DFT results

tetragonal Pt2Si (diplatinum silicide) in No. 139, (101)-oriented surface, 13.1-Å-thick slab / rev-vdW-DF2 / density of states within about 0.2 eV of the Fermi energy 0.285 states/eV per atom
rhombohedral CrNaSe2 in No. 166 / PBEsol / a 3.717 Å / length of lattice vector c 20.21 Å; vs measured: a = 3.729, c = 20.48 Å (rhombohedral)
trigonal AlGaCu2O4 in No. 164 / PBE (remark: doubtful) / reciprocal of the direction-averaged inverse hole effective mass 2.054 mₑ
monoclinic YTaO4 (yttrium orthotantalate) in No. 4 / PBEsol / a 5.134 Å / unit cell dimension b 5.180 Å / length of lattice vector c 5.338 Å / mass density 7.880 g/cm³ / average nearest-neighbor distance 2.036 Å / conventional unit-cell parameter β 97.61 deg; vs measured: YTaO4 (phase not stated): density 7.5 g/cm³ (Nb-activated phosphor)
ZrTi2N3 in P-3m1, (10-10) surface, 10.6 Å film / PBEsol / vacuum work function 4.02 eV
ZnNi3O4 in R-3m, Ga substituting for Ni, 1 in 12 / PBEsol (remark: doubtful: the moment doesn't fit the electron count, so bands are partly filled on this k-mesh) / net magnetic moment of the simulation cell (spin only) 1.474 μ_B / largest atomic spin magnetic moment 1.278 μ_B
3R-gallium monoselenide, 2D slab, 2-layer slab / HSE06+D4 / electron affinity 3.63 eV; vs measured: GaSe (phase not stated): electron affinity 3.35 eV
rhombohedral SmNaS2 in No. 166 / LDA / V/N 22.0 Å3/atom
hP12-WB2 in P63/mmc / AM05 / density of states within about 0.4 eV of the Fermi energy 0.265 states/eV per atom
cubic Ga4As3P in No. 215, Te_P center, 1/4 substitution / MS2 / calculated widest gap in the density of states around EF 1.058 eV / calculated ε(lowest unoccupied) − ε(highest occupied) 0.000 eV; vs measured: Ga4As3P (alloy, F-43m): band gap 1.72 eV (film, photoluminescence)
Zr2CN in R-3m, (11-20) surface, 4.9 Å film / r²SCAN / vacuum work function 3.24 eV
Li2Sb2SeS3 in P1 / PBEsol / V/N 20.6 Å3/atom
trigonal Ga2InPAs2 in No. 156 / PBEsol / a 4.045 Å / length of lattice vector c 9.976 Å
skippenite (Bi2Se2Te) in R-3m, neutral Se vacancy, 35-atom cell, from the pure elements / r²SCAN+D3(BJ) / energy of formation 1.91 eV
tetragonal LiF (lithium fluoride) in No. 139, Hg_Li center, 1-in-16 doping, with +0.5% equibiaxial strain parallel to (001) / PBE / a 2.885 Å / length of lattice vector c 4.656 Å / average nearest-neighbor distance at the 6-coordinate dopant site 2.534 Å / relative change in mean atomic volume 14.88 %
orthorhombic PdPtFe2 (110) surface in No. 47, 6.5-Å-thick slab / PBE (remark: doubtful: it includes the strain energy of another functional's geometry) / specific surface energy 1.67 J/m^2
tetragonal Al5As2Sb3 (100) surface in No. 119, 8.5-Å-thick slab / HSE06 / calculated minimum direct band gap 1.708 eV
tetragonal Al4CoRhRu2 in No. 123 / PBE / elastic stiffness c33 332.5 GPa / elastic stiffness c44 121.9 GPa
B2 MnNi (110) surface, 8.1-Å-thick slab / PBEsol / calculated energy band gap 0.00 eV; vs measured: bulk MnNi (L1_0, P4/mmm): band gap 0 eV (a metal, no gap)
trigonal In4Li5 (11-20) surface in No. 164, 7.1-Å-thick slab / PBEsol / density of states within about 0.2 eV of the Fermi energy 0.371 states/eV per atom
monoclinic Mg2GeSiN4 in No. 7, neutral v_N center (site 4 of 4), 32-atom supercell / HSE06@PBE / calculated widest gap in the density of states around EF 1.901 eV / calculated ε(lowest unoccupied) − ε(highest occupied) 1.063 eV / net magnetic moment of the simulation cell (spin only) 1 μ_B / largest atomic spin magnetic moment 0.144 μ_B
monoclinic TiHfS2Se2 in No. 6 / PBE+D3(BJ) / enthalpy of formation -1.38 eV/atom
rhombohedral Sn2CdMgO6 in No. 146 / RPBE / enthalpy of formation -1.61 eV/atom
PbBrI in R3m, sheet, 2 layers / vdW-DF-cx / calculated minimum direct band gap 2.610 eV
scheelite-type barium tungsten oxide (001) surface in No. 88, 12.9-Å-thick slab / optB88-vdW (remark: doubtful: it includes the strain energy of another functional's geometry) / specific surface energy 0.64 J/m^2
AgInTe2 in I-42d / PET-MAD-S 1.6 (machine-learned potential) / V/N 34.1 Å3/atom; vs measured: volume 33.02 Å³/atom (diffraction)
trigonal Ge3Sn in No. 156 / r²SCAN / density of states within about 0.4 eV of the Fermi energy 0.074 states/eV per atom
rock-salt titanium(IV) carbide (001) surface, 12.9-Å-thick slab / r²SCAN / vacuum work function 4.56 eV; vs measured: work function 3.8 eV ((001) face, experiment quoted from Oshima et al.)
β-Ge3N4 in P63/m, (0001) surface, 7.7 Å film / PBE / ionization potential (IP) 5.94 eV
tetragonal Al4CuRh (100) surface in No. 97, 12.1-Å-thick slab / PBEsol (remark: doubtful) / density of states within about 0.2 eV of the Fermi energy 0.451 states/eV per atom
Ga6TeSe2S3, 2D slab / r²SCAN / calculated energy band gap 2.33 eV
monoclinic Ti2ZrHfGe4Si4 in No. 5 / PBE / enthalpy of formation -0.46 eV/atom